{"compound": "rock-salt ZnO", "space_group": "Fm-3m", "system": "(110) surface, 6.0 Å film", "method": "DFT-PBE", "remark": "doubtful: the gap is so narrow that the bands may be crossed or inverted", "calculated smallest direct gap [eV]": 0.069, "experiment": "bulk ZnO (wurtzite, P63mc): band gap = 3.37 eV (bulk)"}
{"compound": "Ga2NP", "space_group": "Pmn21", "system": "(100) surface, 7.0 Å film", "method": "DFT-PBEsol", "calculated smallest direct gap [eV]": 1.915}
{"compound": "beta-NaS", "system": "(11-20) surface plane, film thickness 4.5 Å", "method": "DFT-PBEsol", "calculated smallest direct gap [eV]": 1.779}
{"compound": "delta-GaSe", "space_group": "P63mc", "system": "sheet, 2 layers", "method": "r2SCAN+D3(BJ)", "calculated smallest direct gap [eV]": 2.087, "experiment": "GaSe (P63mc): band gap = 3.5 eV (film, 1 layer, 77 K, scanning tunnelling spectroscopy)"}
{"compound": "Ge2SSe", "space_group": "No. 26", "system": "two-dimensional structure, 3 layers thick", "method": "r2SCAN+rVV10", "calculated smallest direct gap [eV]": 1.277, "experiment": "bulk Ge2SSe (alloy, Pnma): smallest direct gap = 1.38 eV (polarised absorption and photoreflectance)"}
{"compound": "tetradymite-type Sb2SeTe2", "system": "two-dimensional structure, 2 layers thick", "method": "LDA (VWN)", "calculated smallest direct gap [eV]": 0.409, "experiment": "bulk Sb2SeTe2 (R-3m): band gap = 0.34 eV (296 K, optical transmission)"}
{"compound": "BaLa2ZrO6", "space_group": "No. 14", "system": "(001) surface plane, film thickness 6.0 Å", "method": "HSE06@PBE", "calculated smallest direct gap [eV]": 4.307}
{"compound": "layered hexagonal AlN", "system": "(10-10) surface plane, film thickness 17.2 Å", "method": "DFT-PBEsol", "calculated smallest direct gap [eV]": 1.866, "experiment": "AlN (F-43m): smallest direct gap = 5.93 eV (film, spectroscopic ellipsometry)"}
{"compound": "GaP", "space_group": "No. 166", "system": "(0001) surface plane, film thickness 6.4 Å", "method": "PBEsol+SOC", "calculated smallest direct gap [eV]": 2.096, "experiment": "bulk GaP (zincblende, F-43m): smallest direct gap = 2.78 eV (300 K, at zone centre)"}
{"compound": "SnGe2Se2Te", "space_group": "No. 156", "method": "DFT-PBE", "calculated smallest direct gap [eV]": 0.434}
{"compound": "4H-SiC", "space_group": "No. 186", "method": "HSE06@PBE", "calculated smallest direct gap [eV]": 4.422, "experiment": "SiC (cubic, F-43m): smallest direct gap = 6.0 eV (300 K)"}
{"compound": "CdZnSeTe", "space_group": "No. 160", "system": "(11-20) surface plane, film thickness 8.6 Å", "method": "WC", "calculated smallest direct gap [eV]": 1.441}
{"compound": "NaLiY2Se4", "space_group": "No. 12", "system": "(010) surface plane, film thickness 10.1 Å", "method": "HSE06@PBE", "calculated smallest direct gap [eV]": 2.464}
{"compound": "H2ZnO2", "space_group": "P-3m1", "system": "sheet, 2 layers", "method": "HSE06@PBE", "calculated smallest direct gap [eV]": 4.271}
{"compound": "ilmenite-type ZnTiO3", "space_group": "No. 148", "method": "DFT-PBEsol", "calculated smallest direct gap [eV]": 3.054, "experiment": "band gap = 3.06 eV"}
{"compound": "ilmenite-type CdSnO3", "system": "(11-20) surface plane, film thickness 5.5 Å", "method": "PBE0", "calculated smallest direct gap [eV]": 3.561, "experiment": "bulk CdSnO3 (ilmenite, R-3): band gap = 3.07 eV"}
{"compound": "stishovite (SiO2)", "space_group": "No. 136", "system": "(100) surface plane, film thickness 8.5 Å", "method": "DFT (LDA)", "calculated smallest direct gap [eV]": 4.907, "experiment": "bulk SiO2 (P42/mnm): optical gap = 8.75 eV (single crystal, 290 K, optical absorption threshold)"}
{"compound": "MgBe3O4", "space_group": "Cm", "method": "PBE0@PBE", "calculated smallest direct gap [eV]": 7.996}
{"compound": "GaSb", "system": "(110)-cut slab, thickness ~11 Å, P replacing the outermost Sb atoms", "method": "DFT-PBE", "remark": "doubtful: the gap is so narrow that the bands may be crossed or inverted", "calculated smallest direct gap [eV]": 0.240}
{"compound": "rock-salt MgSe", "space_group": "Fm-3m", "system": "(110) surface, 5.8 Å film", "method": "DFT-HSE06", "calculated smallest direct gap [eV]": 0.922, "experiment": "bulk MgSe (zinc blende, F-43m): band gap = 4.05 eV (300 K)"}
{"compound": "brannerite-type ThTi2O6", "system": "(010) surface plane, film thickness 3.8 Å", "method": "DFT-PBEsol", "calculated smallest direct gap [eV]": 3.345}
{"compound": "CSi2N4", "space_group": "No. 11", "system": "(010) surface plane, film thickness 4.1 Å", "method": "HSE06@PBE", "calculated smallest direct gap [eV]": 2.179}
{"compound": "Ge2STe", "space_group": "Cm", "system": "(010) surface, 11.9 Å film", "method": "DFT-PBEsol", "calculated smallest direct gap [eV]": 0.758}
{"compound": "Na2CdSnTe4", "space_group": "No. 121", "method": "DFT (LDA)", "remark": "doubtful: the gap is so narrow that the bands may be crossed or inverted", "calculated smallest direct gap [eV]": 0.284}